Computed values

| crystal | space group | system | functional | remark | result | observed |
|---|---|---|---|---|---|---|
| ZnTe | P42/mnm | - | r2SCAN | without LO-TO splitting | highest zone-center phonon frequency 192 cm⁻¹ | ZnTe (zinc blende, F-43m): highest zone-centre phonon = 177 cm⁻¹ (single crystal, 300 K, off-resonance Raman) |
| TaMoN | P4/nmm | - | HSE06 | - | computed band gap 0.00 eV | - |
| RbCsBr2 | R-3m | - | BEEF-vdW | - | volume 48.2 Å³ per atom | - |
| Ba₂SiGeO₆ | P2₁ | - | DD-RSH-CAM | - | computed band gap 7.95 eV | - |
| cubic perovskite strontium metasilicate | - | under an applied pressure of 10 GPa | HSE06 | - | computed smallest direct gap 6.096 eV | - |
| AgCuAl2 | R3m | - | PET-OMat-S (machine-learned potential) | - | shear modulus (Hill average) 25.22 GPa; Young's modulus (Hill average) 69.74 GPa; elastic constant C11 128.6 GPa; elastic constant C12 85.20 GPa; elastic constant C13 67.72 GPa; elastic constant C33 200.1 GPa | - |
| GaAl3N4 | R3m | at 4 GPa | PET-OMAD-S (machine-learned potential) | - | volume 10.5 Å³ per atom | - |
| Ti2Ni2GeSi | P4mm | - | MACE-MPA-0 (machine-learned potential) | - | bulk modulus 156 GPa | - |
| VCr₂ | Fd-3m | - | WC | - | density of states within about 0.2 eV of the Fermi level 1.374 states/eV per atom | - |
| Cd₃HgTl₄Cl₄ | I-42m | (001) plane strained biaxially by +1.2% | r2SCAN-L | - | computed band gap 0.00 eV | - |
| Cu3Sn | P63/mmc | -1.5% biaxial strain in the (11-20) plane | PET-MAD-S 1.6 (machine-learned potential) | - | energy relative to the unstrained cell 2.937 meV/atom; mean in-plane stress, positive in tension -2.256 GPa | - |
| Tl₂Cu₆Se₃S | Cm | - | r2SCAN+SOC | doubtful: it includes the strain energy of another functional's geometry | energy of mixing from TlCu3Se2 and TlCu3S2 in the C2/m structure 5.114 meV/atom | - |
| Ca₄AsP₁₁ | P1 | (100) plane strained biaxially by -1% | r2SCAN | without LO-TO splitting | highest zone-center phonon frequency 476 cm⁻¹ | - |
| Ca4SeSF4 | Cmmm | - | PBEsol | - | static dielectric constant 17.4 | - |
| NiAs-type aluminium arsenide | P6₃/mmc | - | r2SCAN-L | - | density of states within about 0.2 eV of the Fermi level 0.177 states/eV per atom; mean Fermi velocity 6.695 10⁵ m/s | - |
| C40 tantalum disilicide | - | under an applied pressure of 10 GPa | rVV10 | - | volume 14.1 Å³ per atom | TaSi2 (P6422) at ambient pressure: volume = 14.47 Å³/atom (diffraction) |
| In₃As₂ | R-3m | - | r2SCAN | without LO-TO splitting | highest zone-center phonon frequency 152 cm⁻¹ | - |
| InBN2 | P-4m2 | - | LDA | - | lowest optical phonon at the zone centre (negative if imaginary) 252.9 cm⁻¹ | - |
| Ti₂SSe₃ | Pm | - | BEEF-vdW | - | density of states within about 0.2 eV of the Fermi level 0.246 states/eV per atom | - |
| Ti2Pt2Pd2InAl | P-4m2 | - | r2SCAN | - | lowest optical phonon at the zone centre (negative if imaginary) 39.33 cm⁻¹ | - |
| rhombohedral BiFeO3 | R3c | -1% biaxial strain in the (10-10) plane | r2SCAN+rVV10 | - | largest spin moment on one atom 3.867 μB; energy relative to the unstrained cell 1.219 meV/atom; mean in-plane stress, positive in tension -1.613 GPa | unstrained BiFeO3 (R3c): ordered moment = 3.75 μB (for Fe) |
| Cs2ZrF6 | P-3m1 | - | r2SCAN | - | volume 19.5 Å³ per atom | volume = 19.81 Å³/atom (diffraction) |
| KLiTe | Pnma | - | PBEsol | - | bulk modulus 22 GPa | - |
| RaBaSe₂ | R-3m | at the lattice parameters of RaSrSe₂ | SOGGA | without LO-TO splitting | highest zone-center phonon frequency 144 cm⁻¹ | - |
| MgCdHg₂Se₄ | I-42m | uniaxially strained by -0.8% along [100] | PBE0 | - | computed smallest direct gap 1.684 eV; energy relative to the unstrained cell 0.150 meV/atom; uniaxial stress, positive in tension -0.209 GPa | - |
| WPt₂ | Cmcm | - | HSE06 | - | computed band gap 0.00 eV | - |
| ZnBiTe | Pmn2₁ | - | PBEsol | - | bulk modulus 50 GPa | - |
| YCuTe2 | P-3m1 | - | r2SCAN | - | computed smallest direct gap 0.888 eV | - |
| GaAl4N2As3 | R3m | +0.75% biaxial strain in the (0001) plane | PET-MAD-S 1.6 (machine-learned potential) | - | volume 17.6 Å³ per atom | - |
| AlIn₃P₃Sb | Pm | uniaxial ε_[100] = +2.4%, ε_⊥ = 0 | PBE0 | - | computed smallest direct gap 1.348 eV | - |
| MgCu2Ga | P4/mmm | - | SevenNet-l3i5 (machine-learned potential) | doubtful: it relaxed to a cell whose proportions differ from the given one's by over 8% | elastic constant C44 34.94 GPa; Poisson's ratio (Hill average) 0.364; longitudinal speed of sound in a polycrystal 4.448 km/s; transverse speed of sound in a polycrystal 2.058 km/s; elastic Debye temperature 284.8 K | - |
| TlGaSSe | P6₃mc | - | sX-LDA | - | computed smallest direct gap 0.527 eV | - |